Simulation summary

We ran GGA-PBE on tetragonal Ba2FeTaO6 (No. 123) (-1.2% uniaxial strain parallel to [100]) (remark: not the ground state) and found that its magnetization M is 0.42 μ_B/atom.
We ran RPBE on tetragonal NaCaSb (No. 129) and found that its computed E_gap is 0.99 eV.
We ran HSE06 hybrid DFT on a sheet of GeSb2Se4 (remark: doubtful) and found that its ionisation energy is 4.98 eV.
When trigonal Ti2InS3 (No. 164) (at the lattice parameters of Zr2InS3) is calculated with r2SCAN meta-GGA, the computed E_gap is 0.00 eV.
When a two-dimensional (2D) nanosheet of NbO2 (uniaxial ε = -0.8% along the shortest lattice translation) is calculated with rev-vdW-DF2 (remark: doubtful: the cells may differ in a second way, such as a distortion that only some of them made, so their differences needn't come from the stated change), the work function is 7.65 eV.
We ran r2SCAN meta-GGA on orthorhombic PbSi4CGe4 (No. 44) and found that its formation energy is 0.31 eV/atom.
We ran GGA-PBEsol on a sheet of SnGeSe2 (remark: doubtful) and found that its conduction band minimum below the vacuum level is 3.84 eV.
When a two-dimensional (2D) nanosheet of Cu2WS4 (uniaxial strain of +4% in the sheet plane, transverse to the shortest primitive vector) is calculated with r2SCAN meta-GGA, the computed minimum vertical band gap is 2.013 eV.
We ran r2SCAN meta-GGA on orthorhombic PbSnF4 (No. 20) ((010) biaxial strain, ε∥ = +2%, ε⊥ = 0) and found that its mean nearest-neighbour distance is 2.201 Å, its d_min(Sn–first shell) is 2.102 Å and its longest Sn bond length in the first coordination shell is 2.301 Å.
Experiment gives MnCr2O4 (Fd-3m) a density of 4870 kg/m³ and a = 8.437 Å (cubic spinel, 298 K). When spinel MnCr2O4 is calculated with GGA-PBEsol, the ρ_calc is 5.110 g/cm3, the mean nearest-neighbour distance is 1.983 Å, the length of lattice vector a is 8.337 Å and the ⟨dNN⟩ (Mn site, 4-fold coordination) is 1.995 Å.
We ran GGA-PBE on cubic Ni2Ga3Ge (No. 227) and found that its formation energy is -0.13 eV/atom.
We ran PET-OMAD-S (machine-learned potential) on Nb3B4 (Immm) (-3% biaxial strain in the (001) plane, other dimensions held) and found that its strain energy is 37.29 meV/atom and its average in-plane stress (tensile positive) is -20.82 GPa.
We ran GGA-PBE on B3 BeS and found that its computed minimum vertical band gap is 5.617 eV.
We ran WC on tetragonal Rh2Ni3Al10 (No. 123) and found that its average DOS within approximately ±0.4 eV of the Fermi level is 0.413 states/eV per atom.
Experiment gives InSb (F-43m) a longitudinal speed of sound of 3.7 km/s, a transverse speed of sound of 1.91 km/s (293 K) and a Debye temperature of 202 K. Experiment gives InSb (sphalerite, F-43m) a Poisson's ratio of 0.27 and a Vickers hardness of 2.2 GPa (50 g load). We ran PET-OMat-S+D3(BJ) (machine-learned potential) on wurtzite InSb and found that its C44 is 13.67 GPa, its VRH Poisson's ratio is 0.306, its theoretical Vickers hardness (Hv, empirical model) is 2.526 GPa, its vL (polycrystal) is 3.274 km/s, its isotropic aggregate VS is 1.730 km/s and its elastic Debye temperature θD is 175.8 K.
Measurements on AgAlSe2 (I-42d) find a band gap of 2.55 eV. When chalcopyrite AgAlSe2 is calculated with HSE06@PBE, the computed E_gap is 2.26 eV.